Simulation summary

According to PBE+U, oxygen-deficient perovskite Ca2Mn2O5 [Pbam] has a volume per atom of 12.1 Å^3/atom.
At the DFT (PBE) level, rock salt SnTe (biaxially strained by -3% in the (001) plane) (remark: without LO-TO splitting) shows a highest optical phonon frequency at Γ of 52 cm⁻¹. When unstrained SnTe (rock salt, Fm-3m) is measured, the zone-centre TO phonon is 3.2 meV (4 K).
At the DFT (PBEsol) level, InBSbAs [Pmm2] shows a volume per atom of 23.0 Å^3/atom.
According to r2SCAN meta-GGA, ZnSiO3 [Cm] has an electron band mass of 0.35 m0.
According to DFT-LDA, Ta2W2Ge3Si5 [Pm] has a theoretical energy gap of 0.00 eV.
According to MACE-MPA-0+D3(BJ) (machine-learned potential), 1T-HfS2 [P-3m1] (biaxially strained by -3% in the (0001) plane) has a ΔE vs. the undeformed cell of 23.79 meV atom⁻¹ and a mean in-plane stress σ∥ (positive = tensile) of -6.227 GPa.
According to DFT (PBE), NiAgAl2 [R3m] (biaxially strained by +1.5% in the (0001) plane) has a lattice parameter along the a axis of 2.896 Å, a cell parameter along the c axis of 25.41 Å, a crystal density of 5.954 g/cm^3, a mean nearest-neighbour distance of 2.598 Å, a minimum first-shell distance around Ni of 2.428 Å and a distance from Ni to its farthest first-shell neighbor of 2.428 Å.
According to B3LYP, Al2TeSe [R3m] has a theoretical minimum direct energy gap of 2.588 eV.
At the DFT (PBE) level, WZrSe2Te2 [P3m1] shows a mean density of states in a window of roughly ±0.2 eV centred on EF of 0.325 states/eV per atom.
At the DFT (PBE) level, RuCo2Cu [Cm] (biaxially strained by -1.5% in the (100) plane) (remark: doubtful) shows a relative change in the (100) interplanar spacing of 0.925 %.
At the PBE+U level, VFeO3 [R-3] shows a lattice parameter along the a axis of 5.120 Å and a cell parameter along the c axis of 13.97 Å. Experiment gives VFeO3 (R-3) a = 5.026, c = 13.735 Å (ilmenite).
According to PBE+U, Eu2Pd2Ge [Fdd2] has a lattice parameter along the a axis of 10.27 Å, a lattice parameter b of 15.78 Å and a cell parameter along the c axis of 5.866 Å.
According to revPBE, a 2D form of MoSe2 (under an in-plane biaxial strain of +1%) has a ΔE vs. the undeformed cell of 2.275 meV atom⁻¹ and an average in-plane stress σ2D (+ tensile, − compressive) of 1.245 N/m.
At the DFT (PBE) level, LaIrGe3 [I4mm] (remark: without LO-TO splitting) shows a highest optical phonon frequency at Γ of 247 cm⁻¹.
At the GFN1-xTB (tight binding) level, TaW2MoSe8 [Pmm2] shows a mean density of states in a window of roughly ±0.4 eV centred on EF of 0.291 states/eV per atom, an isotropic shear modulus μ (Hill approximation) of 32.00 GPa, a polycrystalline Young's modulus (Hill) of 79.93 GPa and a Poisson's ratio (Voigt–Reuss–Hill average) of 0.249.
At the r²SCAN+D3(BJ) level, BaAg2S2 [P-3m1] shows an orientationally averaged effective hole mass (harmonic average) of 0.425 m0.
At the DFT (PBEsol) level, Fe2CoCu [P2/m] shows a mean density of states in a window of roughly ±0.2 eV centred on EF of 0.872 states/eV per atom, a mean Fermi speed of 2.938 10⁵ m/s, a spin polarisation of the electronic states near the Fermi level of -54.00 % and a highest spin magnetic moment among all atomic sites of 2.556 Bohr magnetons.
According to PBE+U, Li2Ti3VO8 [P63mc] has a lattice parameter along the a axis of 5.948 Å and a cell parameter along the c axis of 9.782 Å.
According to DFT-LDA, FeAl2F9 [P-3m1] (-2% biaxial strain in the (0001) plane) has a theoretical energy gap of 2.00 eV.
According to DFT (PBEsol), AuInSn2 [P4mm] (biaxially strained by +0.5% in the (001) plane) (remark: doubtful) has a ΔE vs. the undeformed cell of 0.307 meV atom⁻¹.
According to DFT-LDA, P2Te3 [Pnma] (remark: doubtful: the gap is so narrow that the bands may be crossed or inverted) has a theoretical minimum direct energy gap of 0.358 eV.
At the DFT (PBEsol) level, Sn2Ge3Si3 [Cm] (uniaxial ε_[100] = +2%, ε⊥ = 0) shows a ΔE vs. the undeformed cell of 3.946 meV atom⁻¹ and a uniaxial stress σ (positive in tension) of 2.667 GPa.
At the DFT (PBE) level, Nb2C [P-3m1] (biaxially strained by +0.8% in the (0001) plane) shows a mean density of states in a window of roughly ±0.2 eV centred on EF of 0.469 states/eV per atom, a ΔE vs. the undeformed cell of 2.566 meV atom⁻¹ and a mean in-plane stress σ∥ (positive = tensile) of 3.649 GPa.
At the DFT-LDA level, Ge4SSe2Te [Pm] shows an orientationally averaged effective hole mass (harmonic average) of 0.331 m0, an isotropic shear modulus μ (Hill approximation) of 21.11 GPa, a polycrystalline Young's modulus (Hill) of 53.33 GPa and a Poisson's ratio (Voigt–Reuss–Hill average) of 0.263.
According to PET-OMat-S (machine-learned potential), LiFeAs [P4/nmm] has a volume per atom of 14.5 Å^3/atom. In the lab, LiFeAs (P4/nmm) shows a volume of 14.94 Å³/atom (100 K, diffraction).
At the r2SCAN meta-GGA level, D022 NbAl3 [I4/mmm] shows a mean density of states in a window of roughly ±0.2 eV centred on EF of 0.115 states/eV per atom.
According to PET-OMAD-S (machine-learned potential), Ga7P4As3 [R3m] has a ΔEf of -0.36 eV/atom.
According to PET-OMat-S (machine-learned potential), RuNiSi2 [Pmc21] has a ΔEf of -0.54 eV/atom.
According to r2SCAN meta-GGA, BaGe [P63/mmc] (NiAs-type starting geometry) has a theoretical energy gap of 0.00 eV.
According to MACE-MPA-0 (machine-learned potential), AgFeAsCl [R3m] (remark: not the ground state; doubtful: it relaxed to a cell whose proportions differ from the given one's by over 8%) has an elastic constant C11 of 62.97 GPa, an elastic constant C12 of 24.35 GPa, an elastic constant C13 of 15.14 GPa, an elastic constant C33 of 44.25 GPa and an elastic constant C44 of -10.82 GPa.
According to r²SCAN+rVV10, a 2D form of RuO2 has a mean density of states in a window of roughly ±0.2 eV centred on EF of 1.000 states/eV per atom.
At the PW91 level, RuAg [P4/mmm] shows a mean density of states in a window of roughly ±0.2 eV centred on EF of 1.429 states/eV per atom, a mean Fermi speed of 3.520 10⁵ m/s and a spin polarisation of the electronic states near the Fermi level of 11.02 %.